Simulation summary

| formula | symmetry | system | experimental value | method | remark | highest zone-center phonon frequency [cm-1] |
|---|---|---|---|---|---|---|
| delafossite CuGaO₂ | R3̄m | - | highest zone-centre phonon = 729 cm⁻¹ (rhombohedral delafossite, Raman spectroscopy) | DFT-LDA | without LO-TO splitting | 732 |
| MgHgZn₂Te₄ | P4̄m2 | in the CdHgZn₂Te₄ lattice | - | SevenNet-l3i5 (machine-learned potential) | without LO-TO splitting | 250 |
| ZrMoSe₃Te | P3m1 | - | - | rVV10 | without LO-TO splitting | 305 |
| TiNbMo | Imma | - | - | SevenNet-0 (machine-learned potential) | without LO-TO splitting | 226 |
| GaPO₄ | I4̄ | - | - | PET-OMAD-S (machine-learned potential) | without LO-TO splitting | 1032 |
| Rb2AuAgS2 | C2/m | - | - | PET-OMAD-S (machine-learned potential) | without LO-TO splitting | 353 |
| Sr₄B₂O₆BrCl | P3m1 | in the Ba₄B₂O₆BrCl lattice | - | r2SCAN meta-GGA | without LO-TO splitting | 1184 |
| MgPt₂In | P4/mmm | - | - | DFT (PBEsol) | without LO-TO splitting | 284 |